Simulation summary

Task: estimate the r²SCAN result for MgMnTi2O6 in R3.
Answer: atomic volume 10 Å³ per atom

Task: estimate the HSE06 result for fluorite CdF2 in Fm-3m.
Answer: calculated energy band gap 5.2 eV
Measurements on it find a band gap of 7.8 eV (an indirect gap, at an unstated temperature).